Crystal & Space group & System & Theory & Result & lab value \\
\hline
GeSiCSn & P3m1 & - & DFT-PBE & lattice constant a 3.748 Å; lattice constant c 6.237 Å & - \\
F2LuSe2Y & R-3m, No. 166 & point defect Ca_Lu, 1/4 substitution & DFT-PBE & lattice constant a 4.037 Å; lattice constant c 26.97 Å; mean distance from the doped site to its 6 nearest neighbours 2.899 Å; change in volume per atom 0.785 % & - \\
hafnium carbide & P6$_{3}$mc & - & DFT-PBEsol & lattice constant a 3.767 Å; lattice constant c 9.241 Å; density 11.14 g/cm³; mean distance to the nearest neighbour 2.171 Å; shortest distance between two atoms 2.166 Å & HfC (fcc, Fm-3m): density 12.67 g/cm³ \\
CuPt-type InGaAs$_{2}$ & - & - & DFT-PBE & lattice constant a 4.222 Å; lattice constant c 20.76 Å & - \\
SnGeSi$_{2}$O$_{8}$ & Imm2 & - & DFT-PBEsol & lattice constant a 6.164 Å; lattice constant b 6.316 Å; lattice constant c 5.748 Å; density 5.573 g/cm³; mean distance to the nearest neighbour 1.805 Å; mean distance from Si to its 6 nearest neighbours 1.826 Å & - \\
Na$_{6}$PbO$_{5}$ & I4mm & - & DFT-PBE & lattice constant a 7.812 Å; lattice constant c 5.626 Å; density 4.112 g/cm³; mean distance to the nearest neighbour 2.264 Å; shortest distance between two atoms 2.132 Å & a = 7.707, c = 5.545 Å (diffraction) \\
GaAlN$_{2}$ & P3m1 & Fe$_{Ga}$ (site 1 of 2), 1 in 8 & DFT-r2SCAN & lattice constant a 3.146 Å; lattice constant c 10.19 Å; mean distance from the doped site to its 4 nearest neighbours 1.956 Å; change in volume per atom 0.244 % & - \\
rutile-type osmium dioxide & - & N$_{O}$, 1 in 16 & DFT-PBEsol & lattice constant a 4.522 Å; lattice constant c 3.132 Å; mean distance from the doped site to its 3 nearest neighbours 1.939 Å; change in volume per atom 0.346 % & - \\